Calculated properties

rigid-ion Morse (force field) predicts that cubic SnSiO₄ (space group F-43m, no. 216) has a vL (polycrystal) of 7.048 km s⁻¹, a S-wave velocity of the polycrystalline material of 3.004 km s⁻¹ and a ΘD (elastic) of 357.9 K. SevenNet-0 (machine-learned potential) predicts that L12 Au3Ni (space group Pm-3m) has a vL (polycrystal) of 3.149 km s⁻¹, a S-wave velocity of the polycrystalline material of 0.923 km s⁻¹ and a ΘD (elastic) of 123.4 K. DFT-PBE predicts that orthorhombic AlGaInP₃ (space group Imm2, no. 44) has a vL (polycrystal) of 5.854 km s⁻¹, a S-wave velocity of the polycrystalline material of 3.344 km s⁻¹ and a ΘD (elastic) of 391.4 K. PET-OMat-S (machine-learned potential) predicts that zinc-blende cuprous chloride (space group F-43m, no. 216) has a vL (polycrystal) of 3.951 km s⁻¹, a S-wave velocity of the polycrystalline material of 1.539 km s⁻¹ and a ΘD (elastic) of 192.2 K. Experiment gives it a longitudinal speed of sound of 3.512 km/s (zincblende, Hill average from single-crystal stiffnesses, ultrasonic pulse), a transverse speed of sound of 1.456 km/s (zincblende, Hill average from single-crystal stiffnesses, ultrasonic pulse) and a Debye temperature of 240 K (sphalerite, 300 K). GFN1-xTB (tight binding) gives B20 cobalt monosilicide a vL (polycrystal) of 6.840 km s⁻¹, a S-wave velocity of the polycrystalline material of 3.441 km s⁻¹ and a ΘD (elastic) of 509.1 K. Experiment gives it a Debye temperature of 625 K (single crystal, from elastic constants, from measured low-temperature elastic constants). MACE-MPA-0 (machine-learned potential) predicts that Li6FeCl8 (space group Fm-3m) has a vL (polycrystal) of 4.935 km s⁻¹, a S-wave velocity of the polycrystalline material of 2.773 km s⁻¹ and a ΘD (elastic) of 347.1 K. MACE-MPA-0 (machine-learned potential) gives NbWCo4 (space group F-43m) a vL (polycrystal) of 5.548 km s⁻¹, a S-wave velocity of the polycrystalline material of 2.733 km s⁻¹ and a ΘD (elastic) of 395.1 K. PET-OMat-S (machine-learned potential) predicts that cubic HgNdMgK (space group F-43m, no. 216) has a vL (polycrystal) of 2.743 km s⁻¹, a S-wave velocity of the polycrystalline material of 1.448 km s⁻¹ and a ΘD (elastic) of 153.1 K. PET-MAD-S 1.6 (machine-learned potential) gives cubic YN (yttrium mononitride) (space group Fm-3m, no. 225) (constrained to the ScN lattice) a vL (polycrystal) of 9.564 km s⁻¹, a S-wave velocity of the polycrystalline material of 5.328 km s⁻¹ and a ΘD (elastic) of 788.8 K. DFT (LDA) predicts that L12 AgAu₃ (space group Pm-3m, no. 221) has a vL (polycrystal) of 3.522 km s⁻¹, a S-wave velocity of the polycrystalline material of 1.384 km s⁻¹ and a ΘD (elastic) of 183.0 K. MACE-MPA-0 (machine-learned potential) gives cubic InTi₃C (space group Pm-3m, no. 221) (constrained to the Sc₃InC lattice) a vL (polycrystal) of 4.624 km s⁻¹, a S-wave velocity of the polycrystalline material of 2.764 km s⁻¹ and a ΘD (elastic) of 343.0 K. PET-MAD-S 1.6+D3(BJ) (machine-learned potential) gives elpasolite YNaRb₂F₆ (space group Fm-3m, no. 225) a vL (polycrystal) of 4.218 km s⁻¹, a S-wave velocity of the polycrystalline material of 2.308 km s⁻¹ and a ΘD (elastic) of 298.3 K. DFT-r2SCAN gives Li2TlPb (space group Fm-3m) a vL (polycrystal) of 2.437 km s⁻¹, a S-wave velocity of the polycrystalline material of 1.191 km s⁻¹ and a ΘD (elastic) of 143.5 K. rev-vdW-DF2 gives cubic Ti (titanium) (space group Fm-3m, no. 225) a vL (polycrystal) of 5.846 km s⁻¹, a S-wave velocity of the polycrystalline material of 2.720 km s⁻¹ and a ΘD (elastic) of 354.5 K. Experimentally, Ti (P63/mmc) has a transverse speed of sound of 3.1 km/s (isotropic). Experimentally, Ti (phase not stated) has a longitudinal speed of sound of 6070 m/s (polycrystal, 293 K, isotropic, unbounded solid). Experimentally, Ti (α, A3, P63/mmc) has a Debye temperature of 415 K. rigid-ion Morse (force field) predicts that cubic Sn₈CaBa₇O₂₄ (space group Pm-3m, no. 221) has a vL (polycrystal) of 6.290 km s⁻¹, a S-wave velocity of the polycrystalline material of 3.614 km s⁻¹ and a ΘD (elastic) of 496.9 K. PET-OMat-S (machine-learned potential) gives B2 AgSc a vL (polycrystal) of 4.150 km s⁻¹, a S-wave velocity of the polycrystalline material of 1.918 km s⁻¹ and a ΘD (elastic) of 235.8 K.